{"compound": "ordered Sn0.5Si0.5O2", "space_group": "P2", "system": "on the lattice of TiSiO4", "method": "DFT-PBEsol", "calculated lowest direct band-gap energy E_dir [eV]": 2.742}
{"compound": "GeSi6C7", "space_group": "I-4m2", "method": "DFT-PBE", "calculated lowest direct band-gap energy E_dir [eV]": 1.430}
{"compound": "MgCd5S5Se", "space_group": "P3m1", "system": "at 0.5 GPa", "method": "DFT-r2SCAN", "calculated lowest direct band-gap energy E_dir [eV]": 1.427}
{"compound": "NbF5", "space_group": "I4/m", "system": "on the lattice of BiF5", "method": "GW (G₀W₀@PBEsol)", "calculated lowest direct band-gap energy E_dir [eV]": 8.299}
{"compound": "CdZn2O3", "space_group": "P3m1", "system": "+2% biaxial strain in the (0001) plane, other dimensions held", "method": "DFT-PBE", "remark": "doubtful: the gap is so narrow that the bands may be crossed or inverted", "calculated lowest direct band-gap energy E_dir [eV]": 0.078}
{"compound": "ordered BaZr0.5Ti0.5O3", "space_group": "P4/mmm", "system": "+4.5% uniaxial strain along [001]", "method": "DFT (LDA)", "calculated lowest direct band-gap energy E_dir [eV]": 2.228}
{"compound": "ordered PbZr0.5Ti0.5O3", "space_group": "P4mm", "system": "+1.5% uniaxial strain along [100]", "method": "DFT-r2SCAN", "calculated lowest direct band-gap energy E_dir [eV]": 2.351}
{"compound": "GaP (gallium monophosphide)", "space_group": "F-43m", "system": "on the lattice of InP", "method": "DFT-HSE06", "calculated lowest direct band-gap energy E_dir [eV]": 0.526, "experiment": "unstrained GaP (zincblende, F-43m): smallest direct gap = 2.78 eV (300 K, at zone centre)"}
{"compound": "ordered Hf0.5Ti0.5O2", "space_group": "P4/mmm", "method": "DFT-HSE06", "calculated lowest direct band-gap energy E_dir [eV]": 2.984}
{"compound": "Al2GaPAs2", "space_group": "I-4m2", "system": "+3% biaxial strain in the (001) plane", "method": "GW (G₀W₀@PBE)", "calculated lowest direct band-gap energy E_dir [eV]": 1.633}
{"compound": "AlGaInP3", "space_group": "P3m1", "method": "DFT-PBE", "calculated lowest direct band-gap energy E_dir [eV]": 1.003}
{"compound": "NbKS3", "space_group": "R3m", "system": "-0.75% uniaxial strain along [0001]", "method": "HSE06@PBE", "calculated lowest direct band-gap energy E_dir [eV]": 2.561}
{"compound": "Ge2SiN4", "space_group": "R3m", "method": "PBE0", "calculated lowest direct band-gap energy E_dir [eV]": 3.869}
{"compound": "CdS (cadmium(II) sulfide)", "space_group": "P63mc", "system": "on the lattice of CdSe", "method": "PBE+rVV10L", "calculated lowest direct band-gap energy E_dir [eV]": 0.757, "experiment": "unstrained CdS (P63mc): band gap = 2.45 eV (298 K)"}
{"compound": "GaCuSeTe", "space_group": "I212121", "system": "+2% biaxial strain in the (001) plane", "method": "DFT (LDA)", "remark": "doubtful: the gap is so narrow that the bands may be crossed or inverted", "calculated lowest direct band-gap energy E_dir [eV]": 0.050, "experiment": "GaCuSeTe (I-42d): band gap = 1.4 eV (film, optical transmittance and reflectance)"}
{"compound": "Sr2ScTe3F", "space_group": "I4mm", "system": "at 3 GPa", "method": "DFT-r2SCAN", "calculated lowest direct band-gap energy E_dir [eV]": 1.011}
{"compound": "ordered Si0.5Ge0.5", "space_group": "Cm", "system": "+1.2% uniaxial strain along [010]", "method": "DFT-PBEsol", "calculated lowest direct band-gap energy E_dir [eV]": 0.561}
{"compound": "8H-carborundum", "space_group": "P63mc", "system": "+1% biaxial strain in the (0001) plane", "method": "DFT-PBEsol", "calculated lowest direct band-gap energy E_dir [eV]": 2.758, "experiment": "unstrained SiC (cubic, F-43m): smallest direct gap = 6.0 eV (300 K)"}
{"compound": "Ga2Al6P7N", "space_group": "Cm", "system": "+4.5% shear strain between [001] and [010]", "method": "DFT-r2SCAN", "calculated lowest direct band-gap energy E_dir [eV]": 0.927}
{"compound": "SiO2 (silicon(IV) oxide)", "space_group": "Fddd", "system": "+1% uniaxial strain along [100]", "method": "PBE0", "calculated lowest direct band-gap energy E_dir [eV]": 8.245, "experiment": "unstrained SiO2 (P42/mnm): optical gap = 8.75 eV (single crystal, 290 K, optical absorption threshold)"}
{"compound": "Cd2Sn2S3Se", "space_group": "P1", "system": "on the lattice of Pb2Sn2S3Se", "method": "GLLB-SC", "calculated lowest direct band-gap energy E_dir [eV]": 1.571}
{"compound": "CsSi (cesium monosilicide)", "space_group": "I41/acd", "system": "+2.25% biaxial strain in the (100) plane", "method": "HSE06@PBE", "calculated lowest direct band-gap energy E_dir [eV]": 1.681}
{"compound": "HgSO4 (mercury(II) sulfate)", "space_group": "F-43m", "method": "PBEsol+U", "calculated lowest direct band-gap energy E_dir [eV]": 1.947}
{"compound": "half-Heusler NiHfSi", "system": "at 16 GPa", "method": "GW (G₀W₀@PBE)", "calculated lowest direct band-gap energy E_dir [eV]": 1.816}